Simulation summary

formula & symmetry & system & measured & theory & atomic volume [Å³ per atom] \\
\hline
1T-SnSSe & - & +1% biaxial strain in the (0001) plane & - & PBEsol+D3(BJ) & 22.6 \\
L10 NiFe & - & -1.5% biaxial strain in the (001) plane & unstrained NiFe (P4/mmm): volume 11.49 Å³/atom (diffraction) & PET-OMat-S (machine-learned potential) & 11.0 \\
GaAl3B2As6 & Cm & -0.5% biaxial strain in the (001) plane & - & PET-OMat-S (machine-learned potential) & 20.0 \\
PbZrO3 & Amm2, no. 38 & - & volume 14.36 Å³/atom (diffraction) & CHGNet 0.3.0+D3(BJ) (machine-learned potential) & 15.0 \\
LaRu4P12 & Im-3, no. 204 & -1% uniaxial strain along [001] & - & PET-MAD-S 1.6 (machine-learned potential) & 15.5 \\
OsCo & Pm-3m, no. 221 & - & - & DFT (PBEsol) & 12.2 \\
Ag5FeF8 & R-3m & - & - & PBE+U & 17.3 \\
Sb4N5 & I4/m, no. 87 & - & - & DFT (PBE) & 15.4 \\
TaNb2C3 & Immm, no. 71 & -3.6% biaxial strain in the (100) plane & - & DFT (PBE) & 10.7 \\
BeZn2S2Se & P3m1, no. 156 & - & - & r2SCAN meta-GGA & 18.9 \\
Cu2NiAg & R3m, no. 160 & - & - & MACE-MPA-0 (machine-learned potential) & 13.4 \\
Sr4Ti3O10 & I4/mmm, no. 139 & +1.6% uniaxial strain along [100] & - & rigid-ion Morse (force field) & 12.9 \\